r²SCAN gives GaNb4C2 (Cmcm, #63) a bulk modulus of 224 GPa. r²SCAN gives MnZn2 (I4/mmm) a bulk modulus of 99 GPa. r²SCAN gives Ga2V5Ti (R3m, #160) a bulk modulus of 141 GPa. r²SCAN predicts that ScF3 (Pm-3m, #221) has a bulk modulus of 99 GPa. Experiment gives ScF3 (Pm-3m) a bulk modulus of 60 GPa (powder, high-pressure diffraction in silicone oil).